Calculated properties

compound & space group & case & method & remark & result & experimental value \\
\hline
In-Ga-Bi compound InGaBi$_2$ & P$\bar{4}$m2 & - & PET-OMat-S (machine-learned potential) & - & modulus of rigidity (Hill average) 14.30 GPa; polycrystalline Young's modulus (Hill) 37.24 GPa; stiffness matrix element C11 54.11 GPa; stiffness matrix element C12 15.20 GPa; stiffness matrix element C13 25.05 GPa; stiffness matrix element C33 43.46 GPa & - \\
chromium iron nickel phosphide CrFeNi$_2$P$_2$ & P$\bar{6}$2m & - & PET-OMat-S (machine-learned potential) & - & modulus of rigidity (Hill average) 76.05 GPa; polycrystalline Young's modulus (Hill) 199.8 GPa; stiffness matrix element C11 273.3 GPa; stiffness matrix element C12 110.2 GPa; stiffness matrix element C13 150.1 GPa; stiffness matrix element C33 240.8 GPa & - \\
c-hafnium oxide & - & - & MACE-MPA-0+D3(BJ) (machine-learned potential) & - & modulus of rigidity (Hill average) 117.4 GPa; polycrystalline Young's modulus (Hill) 306.1 GPa; stiffness matrix element C11 600.2 GPa; stiffness matrix element C12 88.79 GPa; stiffness matrix element C44 65.52 GPa; Poisson's ratio ν$_H$ in the Hill approximation 0.303 & HfO2 (P21/c): shear modulus = 109.2 GPa (powder, sonic resonance at room temperature); HfO2 (monoclinic, P21/c): Young's modulus = 246 GPa (ceramic, 298 K); HfO2 (phase not stated): Poisson's ratio = 0.25 (bulk value) \\
gallium phosphide (GaP) & P6$_3$mc & on the lattice of InP & BLYP & doubtful & modulus of rigidity (Hill average) 28.04 GPa; polycrystalline Young's modulus (Hill) 50.52 GPa; stiffness matrix element C11 52.34 GPa; stiffness matrix element C12 -4.13 GPa; stiffness matrix element C13 -6.13 GPa; stiffness matrix element C33 54.62 GPa & unstrained GaP (F-43m): shear modulus = 55.3 GPa (isotropic average of measured elastic constants), Young's modulus = 140 GPa \\
YAl3O6 & C2/m & - & SevenNet-l3i5 (machine-learned potential) & - & modulus of rigidity (Hill average) 72.42 GPa; polycrystalline Young's modulus (Hill) 184.5 GPa; Poisson's ratio ν$_H$ in the Hill approximation 0.274; aggregate compressional wave velocity V$_P$ 7.857 km s⁻¹; transverse sound velocity v$_t$ of the polycrystalline aggregate 4.386 km s⁻¹; Debye temperature Θ$_D$ from the average sound velocity 639.9 K & - \\
NaGaO2 & Pna21 & - & SevenNet-0+D3(BJ) (machine-learned potential) & - & modulus of rigidity (Hill average) 29.78 GPa; polycrystalline Young's modulus (Hill) 78.94 GPa; Poisson's ratio ν$_H$ in the Hill approximation 0.325; aggregate compressional wave velocity V$_P$ 5.437 km s⁻¹; transverse sound velocity v$_t$ of the polycrystalline aggregate 2.766 km s⁻¹; Debye temperature Θ$_D$ from the average sound velocity 389.5 K & - \\
cobalt platinum silicide CoPt$_2$Si$_6$ & Immm & - & PET-OMat-S (machine-learned potential) & - & modulus of rigidity (Hill average) 30.38 GPa; polycrystalline Young's modulus (Hill) 85.53 GPa; Poisson's ratio ν$_H$ in the Hill approximation 0.408; aggregate compressional wave velocity V$_P$ 5.079 km s⁻¹; transverse sound velocity v$_t$ of the polycrystalline aggregate 2.003 km s⁻¹; Debye temperature Θ$_D$ from the average sound velocity 273.7 K & - \\
Ga$_2$TeS & R$\bar{3}$m & - & MACE-MPA-0 (machine-learned potential) & - & modulus of rigidity (Hill average) 21.79 GPa; polycrystalline Young's modulus (Hill) 58.54 GPa; stiffness matrix element C11 89.42 GPa; stiffness matrix element C12 52.10 GPa; stiffness matrix element C13 47.83 GPa; stiffness matrix element C33 85.06 GPa & - \\
thallium titanium fluoride Tl$_2$TiF$_6$ & P$\bar{3}$m1 & - & PET-MAD-S 1.6 (machine-learned potential) & - & modulus of rigidity (Hill average) 14.55 GPa; polycrystalline Young's modulus (Hill) 38.30 GPa; stiffness matrix element C11 60.59 GPa; stiffness matrix element C12 29.20 GPa; stiffness matrix element C13 23.70 GPa; stiffness matrix element C33 44.15 GPa & - \\
MgHfO3 & C2/m & - & SevenNet-0 (machine-learned potential) & - & modulus of rigidity (Hill average) 35.57 GPa; polycrystalline Young's modulus (Hill) 95.60 GPa; Poisson's ratio ν$_H$ in the Hill approximation 0.344; aggregate compressional wave velocity V$_P$ 4.875 km s⁻¹; transverse sound velocity v$_t$ of the polycrystalline aggregate 2.378 km s⁻¹; Debye temperature Θ$_D$ from the average sound velocity 336.2 K & - \\
zinc oxide (ZnO) & F$\bar{4}$3m & - & PET-MAD-S 1.6+D3(BJ) (machine-learned potential) & - & modulus of rigidity (Hill average) 38.32 GPa; polycrystalline Young's modulus (Hill) 105.9 GPa; stiffness matrix element C11 172.3 GPa; stiffness matrix element C12 138.8 GPa; stiffness matrix element C44 65.96 GPa; Poisson's ratio ν$_H$ in the Hill approximation 0.382 & ZnO (P63mc): shear modulus = 45.6 GPa (ceramic, pore-free); ZnO (wurtzite, P63mc): Young's modulus = 124 GPa, Poisson's ratio = 0.353 (single crystal, average computed from measured stiffnesses) \\
magnesium cadmium zinc telluride Mg$_2$Cd$_2$Zn$_3$Te$_7$ & R3m & - & SevenNet-0+D3(BJ) (machine-learned potential) & - & modulus of rigidity (Hill average) 11.75 GPa; polycrystalline Young's modulus (Hill) 32.33 GPa; stiffness matrix element C11 62.48 GPa; stiffness matrix element C12 35.19 GPa; stiffness matrix element C13 31.95 GPa; stiffness matrix element C33 66.19 GPa & - \\
Ca$_2$SiN$_2$Cl$_2$ & C2/m & at 2 GPa & PET-OMat-S (machine-learned potential) & - & modulus of rigidity (Hill average) 21.08 GPa; polycrystalline Young's modulus (Hill) 55.75 GPa & - \\
CsCl-type BiTh & - & - & PET-OMat-S (machine-learned potential) & - & modulus of rigidity (Hill average) 21.55 GPa; polycrystalline Young's modulus (Hill) 58.92 GPa; stiffness matrix element C11 95.27 GPa; stiffness matrix element C12 63.36 GPa; stiffness matrix element C44 26.35 GPa; Poisson's ratio ν$_H$ in the Hill approximation 0.367 & - \\
Cu-Ni-In compound CuNi$_3$In$_2$ & P$\bar{6}$m2 & - & MACE-MPA-0 (machine-learned potential) & - & modulus of rigidity (Hill average) 42.89 GPa; polycrystalline Young's modulus (Hill) 111.9 GPa; stiffness matrix element C11 165.8 GPa; stiffness matrix element C12 78.46 GPa; stiffness matrix element C13 49.52 GPa; stiffness matrix element C33 173.6 GPa & - \\
barium lead oxide Ba$_3$Pb$_2$O$_7$ & I4/mmm & - & MACE-MPA-0+D3(BJ) (machine-learned potential) & - & modulus of rigidity (Hill average) 44.96 GPa; polycrystalline Young's modulus (Hill) 115.5 GPa; Poisson's ratio ν$_H$ in the Hill approximation 0.284; aggregate compressional wave velocity V$_P$ 4.451 km s⁻¹; transverse sound velocity v$_t$ of the polycrystalline aggregate 2.443 km s⁻¹; Debye temperature Θ$_D$ from the average sound velocity 313.9 K & - \\
nickel mercury germanide Ni$_4$HgGe & P$\bar{6}$m2 & - & PET-OMat-S (machine-learned potential) & - & modulus of rigidity (Hill average) 20.22 GPa; polycrystalline Young's modulus (Hill) 58.18 GPa; stiffness matrix element C11 213.8 GPa; stiffness matrix element C12 193.3 GPa; stiffness matrix element C13 82.27 GPa; stiffness matrix element C33 284.2 GPa & - \\
thallium iodide (TlI) & Fm$\bar{3}$m & - & PET-OMat-S (machine-learned potential) & - & modulus of rigidity (Hill average) 5.69 GPa; polycrystalline Young's modulus (Hill) 14.97 GPa; stiffness matrix element C11 32.35 GPa; stiffness matrix element C12 4.13 GPa; stiffness matrix element C44 2.77 GPa; Poisson's ratio ν$_H$ in the Hill approximation 0.316 & - \\
In$_4$PBiSb$_2$ & Pmm2 & - & PET-OMat-S (machine-learned potential) & - & modulus of rigidity (Hill average) 18.98 GPa; polycrystalline Young's modulus (Hill) 48.92 GPa; Poisson's ratio ν$_H$ in the Hill approximation 0.289; aggregate compressional wave velocity V$_P$ 3.364 km s⁻¹; transverse sound velocity v$_t$ of the polycrystalline aggregate 1.834 km s⁻¹; Debye temperature Θ$_D$ from the average sound velocity 186.8 K & - \\
cobalt (Co) & Fd$\bar{3}$m & - & PET-OMat-S (machine-learned potential) & - & modulus of rigidity (Hill average) 77.56 GPa; polycrystalline Young's modulus (Hill) 202.4 GPa; stiffness matrix element C11 254.3 GPa; stiffness matrix element C12 132.2 GPa; stiffness matrix element C44 91.00 GPa; Poisson's ratio ν$_H$ in the Hill approximation 0.305 & Co (P63/mmc): shear modulus = 75 GPa; Co (hcp, P63/mmc): Young's modulus = 211 GPa; Co (phase not stated): Poisson's ratio = 0.31 (polycrystal, derived from measured elastic moduli) \\
Fe-Co-Pt-Ni compound FeCoPtNi & Pmmm & - & PET-OMat-S (machine-learned potential) & - & modulus of rigidity (Hill average) 96.33 GPa; polycrystalline Young's modulus (Hill) 245.1 GPa & - \\
FeSrOTe & Cmcm & - & CHGNet 0.3.0 (machine-learned potential) & doubtful: it relaxed to a cell whose proportions differ from the given one's by over 8% & modulus of rigidity (Hill average) 12.65 GPa; polycrystalline Young's modulus (Hill) 33.90 GPa; Poisson's ratio ν$_H$ in the Hill approximation 0.340; aggregate compressional wave velocity V$_P$ 3.294 km s⁻¹; transverse sound velocity v$_t$ of the polycrystalline aggregate 1.621 km s⁻¹; Debye temperature Θ$_D$ from the average sound velocity 185.9 K & - \\
In$_5$P$_3$As$_2$ & R3m & - & PET-OMat-S (machine-learned potential) & - & modulus of rigidity (Hill average) 28.95 GPa; polycrystalline Young's modulus (Hill) 73.58 GPa; stiffness matrix element C11 97.70 GPa; stiffness matrix element C12 34.62 GPa; stiffness matrix element C13 27.65 GPa; stiffness matrix element C33 105.8 GPa & - \\
Ni$_2$Ru$_2$SiGe$_3$ & Pm & - & PET-OMat-S (machine-learned potential) & - & modulus of rigidity (Hill average) 79.93 GPa; polycrystalline Young's modulus (Hill) 206.3 GPa & - \\